Calculated properties

At the PBEsol level, Ti substituting for Nb in NbV2MoO6 in R3 (1 in 4) (remark: doubtful) shows a lattice parameter a of 4.843 Å, a unit cell dimension c of 15.10 Å, an average bond length at the dopant site (6 nearest neighbors) of 2.002 Å and a relative change in volume per atom of -0.772 %.
According to PBEsol, the NiAs-type SnCu (10-10) surface (3.6 Å thin film) has a work function of 4.35 eV.
At the LDA level, Al5P2As3 in I-4m2 (remark: doubtful: it includes the strain energy of another functional's geometry) shows a formation energy of -0.51 eV per atom.
At the MACE-MPA-0 (machine-learned potential) level, the omega-phase titanium (11-20) surface (9.0 Å thin film) shows a γ_surf of 1.81 J m-2. As measured, Ti (phase not stated) has a mean surface energy of 1.7 J/m² (high temperature, printed temperature unit doubtful).
According to PBEsol, ordered Cd0.5Zn0.5Te in I-42d has a mean atomic volume of 30.9 A^3/atom.
According to SevenNet-0 (machine-learned potential), Al2Ge2O7 in C2/c has a mean atomic volume of 11.9 A^3/atom. Experiment gives Al2Ge2O7 (C2/c) a volume of 11.39 Å³/atom (diffraction).
At the PET-OMat-S (machine-learned potential) level, monoclinic LaTaO4 in P21/c shows a mean atomic volume of 13.9 A^3/atom. In experiments on LaTaO4 (P21/c), the volume is 13.58 Å³/atom (diffraction).
According to PBEsol, titanium orthosilicate in Pmn21 has a mh* (harmonic average over directions) of 1.719 m_e.
At the LDA level, the Ga_Zn defect in sodium zinc antimonide in P4/nmm (1/8 substitution) (remark: doubtful: it includes the strain energy of another functional's geometry) shows a substitution energy E_sub of 0.03 eV.
At the BLYP level, Cs2FI in P4/mbm shows a C33 of 37.43 GPa and a C44 of 1.80 GPa.
According to PBEsol, the PdNiSi (010) surface in Amm2 (5.6 Å thin film) has a mean nearest-neighbour distance of 2.312 Å, a slab thickness d between the centres of the outermost atoms of 3.677 Å and a minimum distance between any two atoms of 2.245 Å.
At the r²SCAN level, La4Pt4BiSb3 in P-43m shows a G_VRH of 29.73 GPa, a Young's modulus (Voigt–Reuss–Hill average) of 80.28 GPa, an ω_max(Γ) of the simulation cell of 165.2 cm-1, an energy of mixing ΔE_mix (reference states: LaPtBi and LaPtSb, both in space group F-43m) of 0.764 meV atom⁻¹, a Poisson's ratio (Hill) of 0.350 and a longitudinal wave velocity of the polycrystalline aggregate of 3.623 km/s.